Calculated properties

r2SCAN+U gives LiCoF6 (space group R-3, rhombohedral) a theoretical bandgap of 1.2 eV.

DFT (PBEsol) gives Na2AgAuS2 (space group C2/c, monoclinic) a magnetization M of 0.0 μ_B/atom.

PBEsol+DMFT at 600 K with a fixed double counting, paramagnetic predicts that Ti3V2Sn3 (space group P63/mcm) (double counting: fixed, kelvin: 600) has an E_g (DMFT, paramagnetic) of 0.0 eV, a DMFT mass enhancement of 1.4, a DMFT electronic specific heat coefficient per formula unit of 36.9 mJ/(mol K²), a largest persistent on-site moment along one axis in the paramagnetic DMFT solution of 0.5 μ_B and a maximum instantaneous local moment along a single axis (DMFT) of 2.03 μ_B.

hybrid DFT (HSE06) predicts that rhodium oxyhydroxide (space group P2_12_12_1, orthorhombic) has a theoretical minimum direct band gap of 2.77 eV.

DFT (r2SCAN) predicts that LiScMgPt (space group P4/nmm, tetragonal) has a crystallographic density D_x of 6.50 g/cm3, an atomization energy per atom of 3.98 eV atom⁻¹ and a density of states at the Fermi level of 0.80 per eV per atom.

DFT (r2SCAN) predicts that Fe2BrF5 (space group P4/mmm, tetragonal) has a largest local moment of 3.90 μ_B, a spontaneous magnetization of 0.00 T and an energetic preference for ferromagnetism over the lowest-lying alternative ordering of -237 meV per magnetic atom.

DFT (r2SCAN) predicts that lithium zinc thiophosphate (space group I4_1, tetragonal) has a mean atomic volume of 21 Å^3/atom. When LiZnPS4 (I-4) is measured, the volume is 20.96 Å³/atom (diffraction).

DFT (r2SCAN) gives KIBr2 (space group Pa-3, cubic) a mean atomic volume of 38 Å^3/atom.

DFT (PBEsol) predicts that beryllium fluoride (space group I-4, tetragonal) has a ΔH_f of -3.2 eV atom⁻¹. When BeF2 (phase not stated) is measured, the formation enthalpy is -1027 kJ/mol (298 K).

a study of an altermagnet's splitting in HSE06 (with r2SCAN+U's k-mesh correction) gives TlCrCl3 (space group C2/c, monoclinic) a mean AM spin splitting at the HSE06 level of 0.028 eV.

DFT (r2SCAN) gives MgBe3Si4N8 (space group P2_1, monoclinic) a ΔH_f of -1.4 eV atom⁻¹.

DFT (r2SCAN) predicts that Sr3Pt17Au5 (space group C2/m, monoclinic) has a magnetization M of 0.0 μ_B/atom.

r2SCAN+U predicts that Mn11SiO24 (space group P2, monoclinic) has a bulk elastic modulus of 236 GPa.

r2SCAN+rVV10 gives SrOs2P2 (space group I4/mmm, tetragonal) a magnetization M of 0.0 μ_B/atom.

r2SCAN+rVV10 gives (C6H2O2Cl2)(Cl2) (space group P-1, triclinic) a ΔH_f of -0.2 eV atom⁻¹.

DFT (r2SCAN) predicts that KCoF4 (space group Cmc2_1, orthorhombic) has a crystallographic density D_x of 3.36 g/cm3, an energy above the lowest-energy combination of other phases of 40 meV/atom and an atomization energy per atom of 4.03 eV atom⁻¹.